Simulation summary

orthorhombic Fe3Al2B2 (space group Cmmm, orthorhombic) by DFT-PBEsol => lattice constant a 2.891 Å, lattice constant b 16.43 Å, lattice constant c 2.828 Å, density 6.009 g/cm³, mean distance to the nearest neighbour 2.101 Å
U2BiN2 (space group I4/mmm), +2.4% biaxial strain in the (001) plane by DFT-PBEsol => lattice constant a 3.945 Å, lattice constant c 12.03 Å, density 12.65 g/cm³, mean distance to the nearest neighbour 2.478 Å, shortest distance from N to its first shell of neighbours 2.250 Å, longest distance from N to its first shell of neighbours 2.250 Å; vs observed: unstrained U2BiN2 (I4/mmm): a = 3.929 Å
Zr4Co3NiSi4 (space group I-42m), +0.5% biaxial strain in the (001) plane by DFT-PBEsol => lattice constant a 5.786 Å, lattice constant c 11.46 Å, density 6.168 g/cm³, mean distance to the nearest neighbour 2.489 Å, shortest distance from Co to its first shell of neighbours 2.483 Å, longest distance from Co to its first shell of neighbours 2.500 Å
monoclinic Co3GaAl2In (space group C2/m, monoclinic) by DFT-PBEsol => lattice constant a 5.788 Å, lattice constant b 8.253 Å, lattice constant c 4.888 Å, density 7.150 g/cm³, mean distance to the nearest neighbour 2.455 Å, β of the conventional cell 124.3 °
orthorhombic Sc2PdAuGa4 (space group Amm2, orthorhombic) by DFT-r2SCAN => lattice constant a 6.469 Å, lattice constant b 4.289 Å, lattice constant c 9.890 Å, density 8.135 g/cm³, mean distance to the nearest neighbour 2.622 Å
TiTa2Ge2 (space group P4/mbm) by DFT-r2SCAN => lattice constant a 6.749 Å, lattice constant c 3.568 Å, density 11.34 g/cm³, mean distance to the nearest neighbour 2.586 Å
tetragonal iron tetrafluoride (space group I-42m, tetragonal) by r²SCAN+D3(BJ) (remark: doubtful: two programs disagree under rVV10) => lattice constant a 4.806 Å
hexagonal UPt2Sn (space group P63/mmc, hexagonal) by DFT-PBEsol => lattice constant a 4.129 Å, lattice constant c 11.43 Å, density 14.70 g/cm³, mean distance to the nearest neighbour 2.771 Å, shortest distance from Pt to its first shell of neighbours 2.763 Å, longest distance from Pt to its first shell of neighbours 2.795 Å
Pt5SSe8Te (space group P3m1) by r²SCAN+D3(BJ) => lattice constant a 3.745 Å, lattice constant c 26.00 Å, density 9.292 g/cm³, mean distance to the nearest neighbour 2.517 Å, shortest distance from Pt to its first shell of neighbours 2.448 Å, longest distance from Pt to its first shell of neighbours 2.620 Å
tetragonal CuAlSiTe4 (space group I-4, tetragonal), ε_biax = -3% in the (001) plane by DFT-HSE06 => lattice constant a 5.915 Å, lattice constant c 11.59 Å, density 5.152 g/cm³, mean distance to the nearest neighbour 2.549 Å, shortest distance from Si to its first shell of neighbours 2.528 Å, longest distance from Si to its first shell of neighbours 2.528 Å; vs observed: unstrained CuAlSiTe4 (tetragonal): density 4.86 g/cm³ (calculated from X-ray cell)
orthorhombic MgIr2O6 (space group Cmmm, orthorhombic) by DFT-r2SCAN => lattice constant a 6.360 Å, lattice constant b 6.468 Å, lattice constant c 9.390 Å, density 8.679 g/cm³, mean distance to the nearest neighbour 1.944 Å
trigonal CsPdO6Br (space group P312, trigonal), ε_biax = +2.25% in the (11-20) plane by DFT-HSE06 => lattice constant a 5.051 Å, lattice constant c 6.991 Å, density 4.542 g/cm³, mean distance to the nearest neighbour 1.956 Å, shortest distance from Pd to its first shell of neighbours 1.978 Å, longest distance from Pd to its first shell of neighbours 1.996 Å
monoclinic Pd5AuAgIn5 (space group Cm, monoclinic), ε_biax = +0.5% in the (100) plane by DFT-r2SCAN => lattice constant a 9.598 Å, lattice constant b 5.673 Å, lattice constant c 9.116 Å, density 9.442 g/cm³, mean distance to the nearest neighbour 2.761 Å, shortest distance from Pd to its first shell of neighbours 2.736 Å
rhombohedral Zr3TiS8 (space group R-3m, rhombohedral), external pressure of 3 GPa by HSE06+D3 => lattice constant a 7.113 Å, lattice constant c 17.11 Å, density 3.842 g/cm³, mean distance to the nearest neighbour 2.465 Å, shortest distance from Zr to its first shell of neighbours 2.520 Å, longest distance from Zr to its first shell of neighbours 2.534 Å
Ca2MnO3 (space group Immm) by DFT-PBEsol => lattice constant a 3.272 Å, lattice constant b 4.684 Å, lattice constant c 9.789 Å, density 4.053 g/cm³, mean distance to the nearest neighbour 2.271 Å
6H-Ba3SrTa2O9, ε_biax = +1.6% in the (0001) plane by DFT-HSE06 => lattice constant a 6.173 Å, lattice constant c 15.26 Å, density 6.629 g/cm³, mean distance to the nearest neighbour 2.144 Å, shortest distance from Ta to its first shell of neighbours 1.899 Å, longest distance from Ta to its first shell of neighbours 2.135 Å; vs observed: unstrained Ba3SrTa2O9 (P63/m): a = 6.078, c = 15.336 Å (diffraction)
A15 V3Ir (space group Pm-3n, cubic) by DFT-PBEsol => lattice constant a 4.739 Å, density 10.77 g/cm³, mean distance to the nearest neighbour 2.439 Å; vs observed: a = 4.785 Å (Cr3Si type)
gamma-GaSe (space group R3m) by HSE06+D3 => lattice constant a 3.759 Å, lattice constant c 24.42 Å, density 4.958 g/cm³, mean distance to the nearest neighbour 2.453 Å, shortest distance from Se to its first shell of neighbours 2.457 Å, longest distance from Se to its first shell of neighbours 2.457 Å; vs observed: a = 3.755, c = 23.92 Å (γ); GaSe (hexagonal, P63/mmc): density 5.03 g/cm³
tetragonal HfTiIr4Zn2 (space group I-4m2, tetragonal), ε_biax = -1.6% in the (001) plane by DFT-r2SCAN => lattice constant a 6.074 Å, lattice constant c 12.84 Å, density 15.79 g/cm³, mean distance to the nearest neighbour 2.659 Å, shortest distance from Zn to its first shell of neighbours 2.641 Å, longest distance from Zn to its first shell of neighbours 3.291 Å
TiNiCo2 (space group P4/mmm) by DFT-PBEsol => lattice constant a 3.549 Å, lattice constant c 3.539 Å, density 8.364 g/cm³, mean distance to the nearest neighbour 2.506 Å, shortest distance from Co to its first shell of neighbours 2.506 Å, longest distance from Co to its first shell of neighbours 2.509 Å
orthorhombic bismuth(III) telluride (space group Fdd2, orthorhombic), ε_biax = -1% in the (100) plane by DFT-PBEsol => lattice constant a 13.52 Å, lattice constant b 13.90 Å, lattice constant c 7.213 Å, density 7.851 g/cm³, mean distance to the nearest neighbour 3.037 Å, shortest distance from Bi to its first shell of neighbours 2.996 Å; vs observed: unstrained Bi2Te3 (tellurobismuthite, R-3m): density 7.74 g/cm³
orthorhombic C2HCl5 (space group Pnma, orthorhombic), [001] axis strained uniaxially by +2.4% by r²SCAN+D3(BJ) => lattice constant a 10.24 Å, lattice constant b 10.53 Å, lattice constant c 6.337 Å, density 1.966 g/cm³, mean distance to the nearest neighbour 1.573 Å, shortest distance from Cl to its first shell of neighbours 1.767 Å
La3TiAl2O9 (space group P-3m1), at 12 GPa by DFT-r2SCAN => lattice constant a 5.322 Å, lattice constant c 6.569 Å, density 6.828 g/cm³, mean distance to the nearest neighbour 2.019 Å, shortest distance from O to its first shell of neighbours 1.847 Å, longest distance from O to its first shell of neighbours 1.953 Å
tetradymite-type Bi2Te2Se (space group R-3m, rhombohedral), [1-100] axis strained uniaxially by -0.75% by HSE06+D3 => lattice constant a 4.268 Å, lattice constant c 30.73 Å, density 7.696 g/cm³, mean distance to the nearest neighbour 3.034 Å, shortest distance from Se to its first shell of neighbours 3.082 Å, longest distance from Se to its first shell of neighbours 3.087 Å; vs observed: unstrained Bi2Te2Se (kawazulite, R-3m): density 8.08 g/cm³ (calculated from X-ray cell); unstrained Bi2Te2Se (tetradymite-type, ordered Te/Se layers, R-3m): a = 4.307, c = 30.051 Å (300 K, hexagonal setting, powder XRD)